Computed values

We ran HISS on SrPd3B (Imma) and found that its volume per atom is 18.2 Å3/atom.

We ran PET-MAD-S 1.6 (machine-learned potential) on rhombohedral GaMoO₂ (R3̄m) and found that its volume per atom is 11.2 Å3/atom.

When Xe (P63/mmc) (at 4.5 GPa) is calculated with DFT-LDA, the volume per atom is 37.7 Å3/atom.

When rhombohedral SnTe₂ (tin ditelluride) (R3̄m) is calculated with DFT-LDA, the volume per atom is 30.4 Å3/atom.

When trigonal CuIn₂Ni₃ (P3m1) is calculated with SevenNet-0 (machine-learned potential), the volume per atom is 14.8 Å3/atom.

We ran GGA-PBEsol on cubic FeHfMnRh (F4̄3m) and found that its volume per atom is 14.0 Å3/atom.

When monoclinic Al₂Cl₂SSe (Pm) (+2.4% uniaxial strain parallel to [010]) is calculated with HSE06+D3, the volume per atom is 25.7 Å3/atom.

In experiments on WSe2 (P63/mmc) at ambient pressure, the volume is 20.15 Å³/atom (diffraction). We ran rev-vdW-DF2 on WSe2 (Pmn21) (at 8 GPa) and found that its volume per atom is 18.8 Å3/atom.

We ran r2SCAN+rVV10 on monoclinic CrRhTa₂V₂ (P2/m) and found that its volume per atom is 14.6 Å3/atom.

When triclinic C₆H₁₂S₂ (P1̄) (under 0.5 GPa pressure) is calculated with rVV10, the volume per atom is 9.4 Å3/atom.

When cubic Li₇Zn (Fm3̄m) is calculated with r²SCAN, the volume per atom is 18.3 Å3/atom.

We ran GGA-PBEsol on orthorhombic FeS₃U (Cmcm) (+1.6% uniaxial strain parallel to [001]) and found that its volume per atom is 15.9 Å3/atom.

When HfRuRhIn (P-43m) (+1.5% biaxial strain in the (111) plane) is calculated with r²SCAN, the volume per atom is 16.8 Å3/atom.

As measured, NiTiO3 (R-3) at ambient pressure has a volume of 10.08 Å³/atom (diffraction). We ran HSE on ilmenite nickel titanium trioxide (R3̄) (under 8 GPa pressure) and found that its volume per atom is 9.7 Å3/atom.

We ran r²SCAN on monoclinic Al₄CoNb₂ (Cm) (moments aligned ferromagnetically) and found that its volume per atom is 15.4 Å3/atom.

When ZnTa2O6 (Pbcn) is measured, the volume is 11.32 Å³/atom (diffraction). We ran r²SCAN on ZnTa2O6 (P42/mnm) and found that its volume per atom is 11.5 Å3/atom.

When tetragonal FePtTi₂ (P4/mmm) is calculated with WC, the volume per atom is 13.8 Å3/atom.

We ran r2SCAN+D3(BJ) on trigonal Al₃Ga₅Se₅Te₃ (P3m1) (under 0.5 GPa pressure) and found that its volume per atom is 26.4 Å3/atom.

As measured, C10F8 (P21/c) has a volume of 11.76 Å³/atom (100 K, diffraction). When C10F8 (P21/c) is calculated with PET-OMat-S+D3(BJ) (machine-learned potential), the volume per atom is 13.1 Å3/atom.

When HfPdAgAl (P-42m) is calculated with MACE-MPA-0 (machine-learned potential), the volume per atom is 17.3 Å3/atom.

We ran r²SCAN on tetragonal Pb₅S₂SeTe₂ (I4mm) and found that its volume per atom is 31.2 Å3/atom.

When tetragonal Br₄Cl₂Cs₂Se (I4/mmm) is calculated with r²SCAN, the volume per atom is 34.3 Å3/atom.

When hexagonal MoNbSeTe₃ (P6̄m2) (-1.5% uniaxial strain parallel to [11̄00]) is calculated with rev-vdW-DF2, the volume per atom is 24.4 Å3/atom.

We ran r²SCAN on tetragonal OSSb (I4/mmm) (under 2 GPa pressure) and found that its volume per atom is 17.0 Å3/atom.

When tetragonal NbSi₂TaY₂ (P4̄m2) is calculated with GGA-PBEsol, the volume per atom is 20.1 Å3/atom.

We ran GGA-PBEsol on orthorhombic Al₄NbPt₂W₂ (C222) and found that its volume per atom is 15.4 Å3/atom.

We ran GGA-PBEsol on tetragonal FLiSeSr (P4/nmm) and found that its volume per atom is 18.6 Å3/atom.

When monoclinic HgIn₄S₃ (P2/c) is calculated with r²SCAN, the volume per atom is 23.7 Å3/atom.

Experiment gives C8H6Br4 (P-1) a volume of 14.70 Å³/atom (100 K, diffraction). When triclinic C₈H₆Br₄ (P1̄) is calculated with DFT-LDA, the volume per atom is 13.1 Å3/atom.

When orthorhombic Ta₃Ti₂V₃ (Immm) is calculated with r²SCAN, the volume per atom is 16.1 Å3/atom.

When tetragonal As₄BiIn₈P₂Sb (I4̄2m) is calculated with PET-OMat-S (machine-learned potential), the volume per atom is 30.8 Å3/atom.

When orthorhombic NO₂SrTa (Pmc2₁) (-1% uniaxial strain parallel to [010]) is calculated with HSE, the volume per atom is 13.1 Å3/atom.